Simulation summary

Calculations on fluorite-type cobalt disilicide (No. 225) (-3% strain along the [001] axis, no transverse cell relaxation) with r2SCAN yield a near-Fermi-level density of states (DOS, window half-width ≈ 0.2 eV) of 0.311 states/eV per atom, a mean carrier speed at the Fermi energy of 7.978 10⁵ m/s, an intraband plasma frequency ωp (isotropic average) of 6.686 eV, a ħω_p,ab of 6.757 eV, a Drude plasma energy ħω_p along the c axis of 6.542 eV and a direction-averaged ρλ of 9.140 10⁻¹⁶ Ω m². In the lab, unstrained CoSi2 (Fm-3m) shows a plasma energy of 5.8 eV (optical). Calculations on C1 Hf2 N2 W1 (No. 156) with r2SCAN yield a near-Fermi-level density of states (DOS, window half-width ≈ 0.2 eV) of 0.502 states/eV per atom, a Hill-averaged shear modulus GH of 178.7 GPa, a Young's modulus (Voigt–Reuss–Hill average) of 443.8 GPa, a C11 of 541.8 GPa, a C12 of 170.8 GPa and a C13 of 100.8 GPa. With LDA, we obtain for Cd1 Ni3 P1 (No. 221) a near-Fermi-level density of states (DOS, window half-width ≈ 0.2 eV) of 0.445 states/eV per atom. Calculations on aluminium (+1% strain along the [110] axis, no transverse cell relaxation) with revPBE yield a near-Fermi-level density of states (DOS, window half-width ≈ 0.2 eV) of 0.388 states/eV per atom, a mean carrier speed at the Fermi energy of 14.94 10⁵ m/s, an intraband plasma frequency ωp (isotropic average) of 12.44 eV, a direction-averaged ρλ of 5.028 10⁻¹⁶ Ω m², an elastic strain energy of 0.981 meV atom⁻¹ and a tension-positive uniaxial stress of 1.599 GPa. In the lab, unstrained Al (Fm-3m) shows a plasma energy of 14.76 eV (Drude fit to measurements, epsilon infinity taken as 1) and a product of resistivity and mean free path of 7.6 10⁻¹⁶ Ω m² (single crystal, by Fuchs' model, residual resistivity against thickness). Calculations on Ge1 Ru2 Si1 (No. 123) with PBE yield a near-Fermi-level density of states (DOS, window half-width ≈ 0.2 eV) of 0.158 states/eV per atom, a mean carrier speed at the Fermi energy of 8.363 10⁵ m/s, an intraband plasma frequency ωp (isotropic average) of 5.790 eV, a ħω_p,ab of 6.057 eV, a Drude plasma energy ħω_p along the c axis of 5.215 eV and a direction-averaged ρλ of 15.19 10⁻¹⁶ Ω m². Calculations on L1₁-ordered PtCu with revPBE yield a near-Fermi-level density of states (DOS, window half-width ≈ 0.2 eV) of 0.428 states/eV per atom and a mean carrier speed at the Fermi energy of 7.477 10⁵ m/s. Calculations on hcp elemental silver (No. 194) (initially HCP) with PBE yield a near-Fermi-level density of states (DOS, window half-width ≈ 0.2 eV) of 0.295 states/eV per atom, a mean carrier speed at the Fermi energy of 12.99 10⁵ m/s and a total energy with respect to the face-centered cubic phase of 0.63 meV atom⁻¹. With AM05, we obtain for Ca1 Cu5 (No. 191) a near-Fermi-level density of states (DOS, window half-width ≈ 0.2 eV) of 0.424 states/eV per atom. With WC, we obtain for TiAgAl2 (P-6m2) a near-Fermi-level density of states (DOS, window half-width ≈ 0.2 eV) of 0.462 states/eV per atom and a mean carrier speed at the Fermi energy of 3.938 10⁵ m/s. With LDA, we obtain for C1 Hf1 Zr1 (No. 160) a near-Fermi-level density of states (DOS, window half-width ≈ 0.2 eV) of 0.476 states/eV per atom and a mean carrier speed at the Fermi energy of 4.038 10⁵ m/s. Calculations on C1 N2 Nb1 Zr2 (No. 107) with PBEsol yield a near-Fermi-level density of states (DOS, window half-width ≈ 0.2 eV) of 0.310 states/eV per atom, a Hill-averaged shear modulus GH of 168.7 GPa, a Young's modulus (Voigt–Reuss–Hill average) of 420.0 GPa, a C11 of 489.5 GPa, a C12 of 226.2 GPa and a C13 of 111.6 GPa. Calculations on D022 VAl3 (I4/mmm) with PBE (remark: doubtful) yield a near-Fermi-level density of states (DOS, window half-width ≈ 0.2 eV) of 0.209 states/eV per atom.